Computed values

GGA-PBE run on zinc-blende ZnO, -0.5% biaxial strain in the (111) plane finished: unit cell dimension a = 4.603 Å, theoretical density = 5.541 g/cm³, avg. NN distance rNN = 1.993 Å, min. O–1NN distance = 1.993 Å, longest O–X distance (X = first-shell neighbor) = 1.995 Å, out-of-plane strain ε⊥ for the (111) orientation = 0.401 % [experiment: unstrained ZnO (hexagonal, P63mc): density = 5.7 g/cm³ (293 K); unstrained ZnO (zinc-blende, F-43m): a = 4.47 Å]
LDA run on calcium stannate [R3m] finished: mean atomic volume = 12.9 Å3/atom [experiment: CaSnO3 (Pm-3m): volume = 10.97 Å³/atom (diffraction)]
GGA-PBEsol run on Sn₂ScTaO₆ [Fm3̄m] finished: mean atomic volume = 13.2 Å3/atom
MACE-MPA-0 (machine-learned potential) run on ordered Zn₀.₅Cd₀.₅Te [R3m], +1.5% biaxial strain in the (0001) plane finished: mean atomic volume = 33.9 Å3/atom
Stillinger-Weber (force field) run on ordered ZnS₀.₅Se₀.₅ [P4̄m2], +2.4% biaxial strain in the (110) plane, other dimensions held finished: lowest ω_opt(Γ) (< 0 if imaginary) = 137.5 cm⁻¹
optB88-vdW run on Co₂AgCu [P6̄m2] finished: calculated band gap = 0.00 eV
GLLB-SC run on Li₂BiNbO₆ [R3̄], at 8 GPa finished: calculated band gap = 3.27 eV
GGA-PBEsol run on Pt₃NiGe₂Si₂ [Pm], +2% biaxial strain in the (100) plane finished: longest Si–X distance (X = first-shell neighbor) = 2.836 Å, out-of-plane strain ε⊥ for the (100) orientation = -1.934 %